Formula  Symmetry  Case  Theory  Calculated band gap E$_g$ [eV]  experiment
Ru4CuAl5  P4/mmm  -  HSE06  0.00  -
Cu1 Pd2 Zr1(100) surface  Pmmn  slab thickness = 6.8 Å  HISS+SOC  0.00  -
Co1 Pd1 Pt2(11$\bar{2}$0) surface  R$\bar{3}$m  slab thickness = 6.8 Å  HSE12  0.00  -
H6 Li2 O1 S3  Cm  -  HSE06+D3  4.82  -
Be2HgZnS4  Cm  (010) surface, 5.5 Å film  HSEsol  3.11  -
Ga6 S1 Se3 Te2  Cm  -  HSE06+D3(BJ)  2.04  -
S2 Se1 Sn2 Te1  Pm  sheet, 1L  r2SCAN+D3(BJ)  0.16  -
Co2 In1 Ti2(101) surface  P4/mbm  slab thickness = 10.7 Å  PBEsol  0.00  -
Cd3 Se1 Te2(010) surface  Cc  slab thickness = 6.7 Å  r2SCAN  1.80  -
epsilon-Fe$_3$Ge(10$\bar{1}$0) surface  -  slab thickness = 13.1 Å  HSE06  0.00  -
O3 Sn1 Zn1  Pnc2  -  HISS  3.80  O3 Sn1 Zn1 (R-3): band gap 3.7 eV (powder, optical absorption)
RhGa4  P-421c  (001) surface, 6.5 Å film  HSE12  0.00  -
Ag6 Ca1 Sr2  -  (10-10) film, thickness ≈ 7 Å, indexed as {11-20} in the underlying hexagonal cell  HSEsol  0.00  -
Bi2 S1 Se2(001) surface  Pnma  slab thickness = 17.3 Å  HSE06  1.60  -
HfSe2  R-3m  -  HSE12  1.30  HfSe2 (phase not stated): band gap 1.13 eV (indirect, bulk)
Cd2 Hg1 S5 Zn2(010) surface  Cm  slab thickness = 4.0 Å  HSE06  3.04  -
Hf1 N4 Ti1 Zr2  P4mm  -  PBEsol  0.00  -
Li4 O5 S1 Sn2  Cm  -  HSE06  3.46  -
Pd3 Te2(010) surface  Ibam  slab thickness = 5.5 Å  HSE12  0.00  -
Nb1 Rh2 Zn1(100) surface  I4/mmm  slab thickness = 4.0 Å  HSE06  0.00  -
MnNi3  I4/mmm  (100) surface, 3.5 Å film  HSE06  0.00  bulk MnNi3 (ordered fcc, Pm-3m): band gap 0 eV (metallic, no gap)
Co8 Fe3 Ni1 Pd1  Cm  -  SCAN+rVV10  0.00  -
Al1 Ca1 Mg1  P$\bar{6}$2m  -  WC  0.00  -
In6 P1 Sb5(100) surface  C2  slab thickness = 20.4 Å  HSE06  0.81  -